{"compound": "AlGaBe3Si6O18", "space_group": "P-31c", "method": "r²SCAN", "shear modulus of elasticity [GPa]": 76, "modulus of elasticity [GPa]": 200}
{"compound": "Ba2B2O5", "space_group": "Pbcn", "method": "r²SCAN", "shear modulus of elasticity [GPa]": 40, "modulus of elasticity [GPa]": 103}
{"compound": "Hf2Y3RbO9", "space_group": "P2_1", "method": "r2SCAN+rVV10", "shear modulus of elasticity [GPa]": 70, "modulus of elasticity [GPa]": 179}
{"compound": "OsTiCl6", "space_group": "Fdd2", "method": "r2SCAN+U", "shear modulus of elasticity [GPa]": 20, "modulus of elasticity [GPa]": 49}
{"compound": "Er2S3", "space_group": "Pnma", "method": "r²SCAN", "shear modulus of elasticity [GPa]": 48, "modulus of elasticity [GPa]": 122}
{"compound": "BeBa2SiO2N2", "space_group": "Cmc2_1", "method": "r2SCAN+rVV10", "shear modulus of elasticity [GPa]": 44, "modulus of elasticity [GPa]": 116}
{"compound": "CaCu5-type Ni5La", "space_group": "P6/mmm", "method": "r²SCAN", "shear modulus of elasticity [GPa]": 62, "modulus of elasticity [GPa]": 164, "experiment": "shear modulus = 59.2 GPa (ultrasound), Young's modulus = 162.8 GPa (0 K, resonant ultrasound)"}
{"compound": "Mn3Co3Bi2", "space_group": "P-6m2", "method": "r²SCAN", "shear modulus of elasticity [GPa]": 26, "modulus of elasticity [GPa]": 69}
{"compound": "AlBe2AgTe4", "space_group": "I-42m", "method": "r2SCAN+rVV10", "shear modulus of elasticity [GPa]": 27, "modulus of elasticity [GPa]": 69}
{"compound": "Lu3Au3Sb4", "space_group": "I-43d", "method": "PBEsol", "shear modulus of elasticity [GPa]": 44, "modulus of elasticity [GPa]": 115}
{"compound": "ZrC8", "space_group": "P6/mmm", "method": "r²SCAN", "shear modulus of elasticity [GPa]": 129, "modulus of elasticity [GPa]": 323}
{"compound": "InGaN2", "space_group": "P3m1", "method": "r²SCAN", "shear modulus of elasticity [GPa]": 73, "modulus of elasticity [GPa]": 191}
{"compound": "MnNiGa2", "space_group": "C2/m", "method": "r²SCAN", "shear modulus of elasticity [GPa]": 57, "modulus of elasticity [GPa]": 149}
{"compound": "H12O3Cd3Cl4I6F2", "space_group": "Cm", "method": "r2SCAN+rVV10", "shear modulus of elasticity [GPa]": 8, "modulus of elasticity [GPa]": 19}
{"compound": "Sr3Cs2Si4Te4O24", "space_group": "R-3", "method": "r2SCAN+rVV10", "shear modulus of elasticity [GPa]": 40, "modulus of elasticity [GPa]": 99}
{"compound": "EuB2O4", "space_group": "R-3", "method": "r²SCAN", "shear modulus of elasticity [GPa]": 22, "modulus of elasticity [GPa]": 59}